CdSb2O6 (P-31m): theory against experiment

Lattice constant c: lab: 4.803 Å (powder XRD); 4.796 Å (powder XRD) | calculated: DFT-PBEsol 4.816 Å; DFT (r2SCAN) 4.836 Å
Lattice constant a: lab: 5.231 Å (PbSb2O6 type); 5.24 Å (powder XRD); 5.24 Å (PbSb2O6 type); 5.24 Å (powder XRD) | calculated: DFT-PBEsol 5.279 Å; DFT (r2SCAN) 5.264 Å
Band gap: lab: 3.48 eV (optical gap, at an unstated temperature, from a diffuse-reflectance Tauc plot, on a powder) | calculated: DFT (r2SCAN) 2.42 eV; DFT-PBEsol 1.51 eV; HSE06@PBE 3.32 eV; an optimally tuned hybrid with spin-orbit coupling 4.31 eV; optB86b-vdW 1.49 eV; G0W0@r2SCAN, by G0W0, as the ionisation rates use it 4.05 eV; DFT (LDA) 1.47 eV; G0W0 with spin-orbit coupling 4.10 eV; GW (G0W0@r2SCAN) 4.05 eV; mBJ 3.67 eV; AM05 1.12 eV; r2SCAN+rVV10 2.43 eV; DFT-PBE 1.43 eV; hybrid DFT (HSE06) 3.54 eV